Calculated properties

HISS run on Fe5Zr [F-43m, cubic], at 5 GPa finished: magnetic moment = 2.02 μB/atom
DFT-r2SCAN run on L21 Fe2MnSi, +1.6% biaxial strain parallel to (110) finished: magnetic moment = 1.40 μB/atom; vs experiment: unstrained Fe2MnSi (Fm-3m): saturation moment per atom = 0.65 μB (magnetization)
DFT-HSE06 run on AuV [P4/nmm, tetragonal] finished: magnetic moment = 0.59 μB/atom
OFR2 run on antiperovskite MgCo3C [Pm-3m, cubic] finished: magnetic moment = 0.23 μB/atom
DFT-HSE06 run on L21 AlCo2Cr finished: magnetic moment = 0.75 μB/atom; vs experiment: saturation moment per atom = 0.388 μB
r²SCAN+rVV10 run on L12 FeNi3, [110] axis strained by -3%, remaining dimensions unchanged finished: magnetic moment = 1.31 μB/atom; vs experiment: unstrained FeNi3 (Cu3Au type, Pm-3m): saturation moment per atom = 1.2 μB (0 K, ordered state)
sX-LDA run on Mn2Sr2OTe2F2 [I4/mmm, tetragonal], uniaxial [110] strain of -1.5% finished: magnetic moment = 0.00 μB/atom
DFT (LDA) run on ZnAu2Ti [P4/mmm, tetragonal], at the lattice parameters of ScAu2Zn finished: magnetic moment = 0.17 μB/atom
DFT-HSE06 run on Co2ZrGe [Immm, orthorhombic] finished: magnetic moment = 0.52 μB/atom
rMS-RPBEl run on Ga4Mn [Im-3m, cubic], -1% biaxial strain parallel to (111) finished: magnetic moment = 0.00 μB/atom
DFT-r2SCAN run on GaZnCoAg [F-43m, cubic], at the lattice parameters of IrCoZnGa finished: magnetic moment = 0.35 μB/atom
AM05 run on cubic antiperovskite CuMn3N (remark: not the ground state) finished: magnetic moment = 1.84 μB/atom
DFT-PBEsol run on Sc3FeO [Pm-3m] finished: magnetic moment = 0.23 μB/atom
DFT (LDA) run on AlCoRuMn [F-43m, cubic] finished: magnetic moment = 0.76 μB/atom
r²SCAN+SOC run on Fe2CrCSn [P4/mmm, tetragonal], uniaxial [001] strain of -3% finished: magnetic moment = 1.23 μB/atom
DFT-PBEsol run on HgMnCl2 [C2/m, monoclinic], +0.8% biaxial strain parallel to (010) finished: magnetic moment = 0.00 μB/atom
DFT (LDA) run on MnGe2SeTe2 [P3m1, trigonal] (remark: not the ground state) finished: magnetic moment = 0.83 μB/atom
PBEsol+SOC run on UNBr [P4/nmm, tetragonal] finished: magnetic moment = 0.53 μB/atom
DFT-PBEsol run on ScCoAgZn [Imm2] finished: magnetic moment = 0.13 μB/atom
HSE06+D3(BJ) run on VSeCl [C2/m], on the lattice of VSCl (remark: doubtful: the run may have ended in a false, metastable or unconverged electronic or spin state) finished: magnetic moment = 0.15 μB/atom
DFT-r2SCAN run on CrAu2O2 [P-3m1, trigonal], at the lattice parameters of Ag2CrO2 finished: magnetic moment = 0.54 μB/atom
optB86b-vdW run on MnNi5 [Cmmm], +1.12% shear strain between [100] and [010] finished: magnetic moment = 1.01 μB/atom
DFT-HSE06 run on LaTiO [P4/nmm] finished: magnetic moment = 0.35 μB/atom
WC run on MoCoN2 [P63/mmc, hexagonal] finished: magnetic moment = 0.72 μB/atom
r²SCAN+rVV10 run on SnCoAg2S4 [I-42m, tetragonal], +0.8% biaxial strain parallel to (100) finished: magnetic moment = 0.00 μB/atom
r²SCAN-L run on NiCu2Pt [P4/mmm], on the lattice of NiCu2In finished: magnetic moment = 0.01 μB/atom
DFT-PBEsol run on HgMn4STe4 [R3m, rhombohedral] (remark: not the ground state) finished: magnetic moment = 1.94 μB/atom
WC run on AlCuCo2 [Fm-3m, cubic] finished: magnetic moment = 0.30 μB/atom
HSE06+SOC run on GdNaSe2 [R-3m, rhombohedral], -2.4% biaxial strain parallel to (0001) finished: magnetic moment = 1.74 μB/atom
DFT-r2SCAN run on Mn3BeO6 [R3, rhombohedral] finished: magnetic moment = 0.10 μB/atom
mBEEF run on tetragonal perovskite RuSrO3 [I4/mcm, tetragonal], [001] axis strained by +2%, remaining dimensions unchanged finished: magnetic moment = 0.40 μB/atom; vs experiment: unstrained RuSrO3 (perovskite): saturation moment per atom = 0.32 μB (approximate, ground state)
r²SCAN+SOC run on GaFe2Zr [Fm-3m, cubic], at the lattice parameters of TiFe2Ga (remark: doubtful: a control may not isolate what it is meant to, or may not be quite as described) finished: magnetic moment = 0.23 μB/atom